Computed values

Crystal & Space group & Case & Method & Result & expt. \\
\hline
tantalum(V) oxide & Cmmm, #65 & (010) surface plane, t_film = 6.5 Å & DFT (PBE) & theoretical direct band gap 3.045 eV & bulk Ta2O5 (Amm2): band gap = 4.0 eV (powder, diffuse reflectance) \\
Fe3V2Ti & P-3m1, #164 & - & PET-OMat-S (machine-learned potential) & S-wave velocity of the polycrystalline material 2.856 km/s; Θ_D (elastic) 415.6 K & - \\
L12-ordered PtFe3 & - & - & EAM (force field) & volume 12 A^3/atom & volume = 14.49 Å³/atom (diffraction) \\
ordered In0.5Ga0.5As0.5Sb0.5 & Pmn2_1, #31 & - & optB88-vdW & volume 30 A^3/atom & - \\